Computed values

InAl3BN5 (R3m, No. 160)
functional: PET-OMat-S (machine-learned potential)
lowest optical phonon at the zone centre (negative if imaginary): 79.91 cm⁻¹

RuCu2Al3 (P4/mmm, No. 123)
functional: MS1
density of states within about 0.2 eV of the Fermi level: 0.185 states/eV per atom

HgBe3S2Se2 (Pmm2, No. 25), biaxially strained by -1.6% in the (001) plane
functional: SCAN+rVV10
computed band gap: 1.68 eV

Fe3Zn (P4/mmm, No. 123)
functional: PBEsol
remark: doubtful: it relaxed to a cell whose proportions differ from the given one's by over 8%; without LO-TO splitting
top optical phonon: 263 cm⁻¹

cadmium germanium phosphide chalcopyrite, under uniaxial strain of -1% in the [001] direction
functional: optB88-vdW
energy relative to the unstrained cell: 0.371 meV/atom
uniaxial stress, positive in tension: -0.498 GPa

La2Br4ICl (Amm2, No. 38), sheared by +3.6% between the [010] and [100] axes
functional: r²SCAN
lowest optical phonon at the zone centre (negative if imaginary): 49.35 cm⁻¹
mean electronic relative permittivity: 3.943
long-wavelength refractive index (mean over directions): 1.986

HgSc2Se2Te2 (C2)
functional: evGW0@r2SCAN
computed band gap: 2.32 eV

HgZnSe2 (Cm, No. 8), at a pressure of 4 GPa
functional: Stillinger-Weber (force field)
volume: 23.8 Å³ per atom

Mn2GaSi (Cmmm, No. 65)
functional: vdW-DF-cx
net moment: 0.96 μB per atom

K2AuH5 (I4mm)
functional: PBEsol
hole mass (harmonic mean over directions): 1.986 m_e
shear modulus (Hill average): 8.07 GPa
Young's modulus (Hill average): 20.44 GPa
elastic constant C11: 23.97 GPa
elastic constant C12: 9.82 GPa

rock-salt BaO (Fm-3m), at 2 GPa
functional: TPSS
volume: 20.8 Å³ per atom

CdHg2Zn2Te5 (R3m)
functional: PBE0-1/3
computed smallest direct gap: 2.029 eV

Cd3ZnTe4 (Amm2, No. 38), uniaxially strained by +3% along [100], zero transverse strain
functional: PBE0-1/3
computed smallest direct gap: 2.626 eV
energy relative to the unstrained cell: 6.213 meV/atom
uniaxial stress, positive in tension: 1.950 GPa

Fr6Se2IBr (P-6m2, No. 187)
functional: r²SCAN
lowest optical phonon at the zone centre (negative if imaginary): -26.88 cm⁻¹
mean electronic relative permittivity: 3.151
long-wavelength refractive index (mean over directions): 1.775

Sc2HfC2 (Immm, No. 71)
functional: PET-MAD-S 1.6 (machine-learned potential)
volume: 15.3 Å³ per atom

NaY2AgSe4 (P2/m)
functional: r²SCAN
lowest optical phonon at the zone centre (negative if imaginary): 26.98 cm⁻¹
mean electronic relative permittivity: 6.491
long-wavelength refractive index (mean over directions): 2.548

Pt4Ag (I4/m, No. 87)
functional: HSE06
remark: without LO-TO splitting
top optical phonon: 190 cm⁻¹

Sr2WO5 (C2/c), -2.4% biaxial strain in the (001) plane
functional: PET-OMAD-S (machine-learned potential)
volume: 14.0 Å³ per atom

CsZnTlH4 (I4mm, No. 107)
functional: PET-MAD-S 1.6 (machine-learned potential)
energy of formation: 0.04 eV per atom

Nb6BiSb (Pm-3, No. 200)
functional: LDA
density of states within about 0.4 eV of the Fermi level: 0.706 states/eV per atom
shear modulus (Hill average): 85.05 GPa
Young's modulus (Hill average): 222.1 GPa
highest zone-centre vibration of the computed cell: 236.0 cm⁻¹
Poisson's ratio (Hill average): 0.306
longitudinal speed of sound in a polycrystal: 5.424 km/s

Rb2TaNbO6 (R3m, No. 160)
functional: r²SCAN
energy of formation: -2.80 eV per atom

magnesia (P6_3/m, No. 176)
functional: SCAN
remark: doubtful: it includes the strain energy of another functional's geometry
energy of formation: -2.87 eV per atom
measured: MgO (NaCl type, Fm-3m): formation enthalpy = -601.7 kJ/mol, or -3.118 eV/atom (298 K)

Nb3Cr (Immm, No. 71)
functional: HISS
density of states within about 0.2 eV of the Fermi level: 0.691 states/eV per atom
mean Fermi velocity: 4.471 10⁵ m/s

InGaAl3P5 (Imm2, No. 44)
functional: GFN1-xTB (tight binding)
elastic Debye temperature: 391.0 K

Ba2ZnSeO6 (Fm-3m, No. 225), biaxially strained by +1.2% in the (001) plane
functional: PBEsol
remark: without LO-TO splitting
top optical phonon: 611 cm⁻¹

WMoSSe3 (P3m1, No. 156)
functional: r2SCAN+rVV10
energy of formation: -0.76 eV per atom

Hg3Mg3Se5Te (P3m1)
functional: MACE-MPA-0 (machine-learned potential)
energy of formation: -0.68 eV per atom

C2F6O3 (P-1), at 6 GPa
functional: r2SCAN+rVV10
volume: 9.4 Å³ per atom
measured: C2F6O3 (P-1) at ambient pressure: volume = 12.73 Å³/atom (diffraction)

Mn2FeSi (F-43m, No. 216), lattice fixed to that of Mn2FeGe
functional: r²SCAN
computed band gap: 0.00 eV

Ag2MgSiS3Se (Cm)
functional: HLE16
mean electronic relative permittivity: 4.256
long-wavelength refractive index (mean over directions): 2.063

lithium indium telluride (P-3m1, No. 164), under uniaxial strain of +1.5% in the [11-20] direction
functional: MS1
computed smallest direct gap: 1.107 eV
measured: unstrained LiInTe2 (tetragonal, I-42d): band gap = 1.5 eV (direct)

InGa2AlSb4 (P-42m, No. 111)
functional: r²SCAN
remark: without LO-TO splitting
top optical phonon: 310 cm⁻¹